DFT results

Task: estimate the PET-OMat-S (machine-learned potential) result for C5Sn4W (#156).
Answer: volume per atom 16 A^3/atom

Task: estimate the HSE result for Al2B2BaO7 (#63).
Answer: density 3.755 g/cm^3, average nearest-neighbor distance ⟨d_NN⟩ 1.609 angstrom, lattice constant a 11.75 angstrom, b-axis length 8.624 angstrom, c lattice constant 5.674 angstrom and Al-site bond length averaged over the 4 nearest neighbours 1.768 angstrom

Q: What does BEEF-vdW give for Al3Fe2Si (#227)?
A: The heat of formation is -0.4 eV atom⁻¹.

Task: estimate the PBEsol+D3 result for GaHSiSr (#156) (+1.2% biaxial strain parallel to (10-10)).
Answer: calculated direct band gap 1.043 eV

Q: What does PBEsol+DMFT give for ZrMo2Se8 (P-3m1)?
A: The calculated energy band gap is 0.3 eV.

Q: What does GGA-PBEsol give for GeSbZr6 (#200) (in the Nb6GeSb lattice)?
A: The electronic DOS in a window of about ±0.2 eV centered on the Fermi energy is 1.105 states/eV per atom.

Task: estimate the LAK result for Ca4O5S3Sn2 (#6).
Answer: calculated energy band gap 1.5 eV

Task: estimate the HSE result for ordered Ga0.2Al0.8P0.4As0.6 (#160) (remark: doubtful: it includes the strain energy of another functional's geometry).
Answer: heat of formation -0.6 eV atom⁻¹

Q: What does rev-vdW-DF2 give for 1T-CNb2S2?
A: The volume per atom is 16 A^3/atom.
In the lab, it shows a volume of 15.82 Å³/atom (diffraction).

Task: estimate the r²SCAN result for AsCaCu4Sb (#65) (at 3 GPa).
Answer: lattice constant a 10.52 angstrom, b-axis length 10.85 angstrom, c lattice constant 4.006 angstrom, density 7.135 g/cm^3, average nearest-neighbor distance ⟨d_NN⟩ 2.554 angstrom and d_min(Cu–first shell) 2.427 angstrom

Q: What does SevenNet-l3i5 (machine-learned potential) give for Ti4FeAl2O (P-3m1)?
A: The lowest ω_opt(Γ) (< 0 if imaginary) is 48.75 1/cm.

Q: What does r²SCAN give for AlPtTa6 (#200)?
A: The density is 15.68 g/cm^3, the average nearest-neighbor distance ⟨d_NN⟩ is 2.657 angstrom, the lattice constant a is 5.173 angstrom and the Ta-site bond length averaged over the 14 nearest neighbours is 3.006 angstrom.

Task: estimate the HSE06+D3 result for C4H9NSe3 (#19).
Answer: calculated direct band gap 1.839 eV and hole conductivity effective mass (directional harmonic mean) 1.195 mₑ

Q: What does PET-OMat-S (machine-learned potential) give for Fe2Mn3Pt (P-3m1) (-1.2% biaxial strain in the (0001) plane)?
A: The strain energy is 4.261 meV/atom and the mean in-plane stress σ_∥ (positive = tensile) is -4.947 GPa.

Task: estimate the HSE result for Al2CoO8S (#65) (+0.8% biaxial strain parallel to (001)).
Answer: calculated energy band gap 1.8 eV

Q: What does GGA-PBEsol give for CaCu6Ga2 (P4/mmm) (on the lattice of CaCu6Si2)?
A: The electronic DOS in a window of about ±0.2 eV centered on the Fermi energy is 0.350 states/eV per atom.